Ni3B (Pnma) by r2SCAN+rVV10 -> length of lattice vector a 5.128 Å, lattice constant b 6.542 Å, cell length c 4.326 Å [experiment: a = 5.222, b = 6.617, c = 4.392 Å (293 K, diffraction, on the paper's own axes)]
Sr3Cu2Sc2O5S2 (I4/mmm) by SCAN -> length of lattice vector a 4.056 Å, cell length c 25.835 Å [experiment: a = 4.07, c = 26.02 Å (powder X-ray diffraction)]